[r2SCAN+rVV10] ordered CdSnSb₁.₅P₀.₅ (#5), (100) face: surface energy per unit area = 0.58 J/m^2
[r2SCAN+rVV10] Bi2TeSe2 (R3m): net magnetic moment μ = 0.00 μB/atom
[r2SCAN+rVV10] Ba₂Pt (#166): shear modulus G = 7 GPa, E-modulus = 17 GPa
[DFT (r2SCAN)] Ta₂SiC (#194), isolated Pt solute atom: dissolution energy of platinum = 0.42 eV, solution energy of Pt referenced to its chemical potential at saturation = 1.57 eV, change in crystal volume on incorporating a single platinum impurity = 4.2 Å3
[the study of adsorption in HSE06+D4 (starting from r2SCAN's structures)] Hf₅Sn₂ (#63), (010) face: adsorption energy ΔE_H calculated with HSE06+D4 = -0.37 eV
[G₀W₀@r2SCAN] brownmillerite barium indate, gap: G0W0, wavelength: 589, thickness: 500: calculated G0W0 band gap to which the spectrum is shifted = 2.57 eV; vs experiment: optical gap 2.94 eV (at an unstated temperature, by diffuse reflectance spectroscopy, on a polycrystal)
[B3LYP] ordered Sr₀.₁₂₅Ca₀.₈₇₅Zn₃O₄ (#1): calculated band gap Eg = 3.24 eV
[the study of a defect in DD-RSH-CAM (with r2SCAN's lattice and size correction)] beta-gallium(III) oxide (#12), Niᵢ: min(ET − EV, EC − ET) for the deepest defect level in DD-RSH-CAM = 1.47 eV
[r2SCAN+rVV10] boron nitride (BN) (#194) (remark: no self-trapped carrier was found): EST(h⁺) = 0.00 eV
[DFT (r2SCAN)] Ni₂MnGe (#139): E_form = -0.29 eV/atom
[DFT (r2SCAN)] V5Ga2C3 (R-3m), dilute Si solute: ΔH_sol(Si on C site) = 3.43 eV, ΔH_sol(Si on C site) at saturation = 3.78 eV, ΔV per Si-for-C substitution = 10.7 Å3
[DFT (r2SCAN)] V₆CrGe (#200): calculated band gap Eg = 0.00 eV
[DFT (r2SCAN)] Y₄N₃ (#166) (remark: the magnetic order is undecided): maximum on-site magnetic moment = 0.10 μ_B, magnetisation μ0M = 0.02 T, abs((N_↑ − N_↓)/(N_↑ + N_↓)) at EF = 7 %
[DFT (r2SCAN)] ScMnPt₂ (#139): B0 = 160 GPa
[DFT (r2SCAN)] zinc blende beryllium selenide: calculated band gap Eg = 3.13 eV; vs experiment: band gap 4.0 eV
[r2SCAN+U] BiFe(BO₃)₂ (#148): B0 = 159 GPa
[BEEF-vdW] Hf₃Sn (#139): cell volume per atom = 22.1 Å³/atom
[RPBE] Co₂SnAs (#14), (010) face: energy of hydrogen adsorption with the revised Perdew–Burke–Ernzerhof (RPBE) functional = -0.32 eV
[r2SCAN+rVV10] Eu₁₁Zn₆Sb₁₂ (#12), (201) face: surface energy per unit area = 0.69 J/m^2
[DFT (r2SCAN)] Ti₃GeN (#221): net magnetic moment μ = 0.57 μB/atom
[DD-RSH-CAM with spin-orbit coupling] InSiSe₃ (#162): calculated excess of the smallest direct bandgap over the fundamental bandgap at the DD-RSH-CAM level = 0.38 eV
[DFT (r2SCAN)] half-Heusler LuNiSb (#216) (remark: another defect is cheaper): formation energy E_f of the most favorable swap defect between two different elements = 6.70 eV
[DFT (r2SCAN)] Ca3YNi8 (R3m): mean energy for a set of vacant lattice sites = 1.00 eV
[r2SCAN+D4] NbPtMoS7 (C2/m), (100) surface: surface energy per unit area = 0.15 J/m^2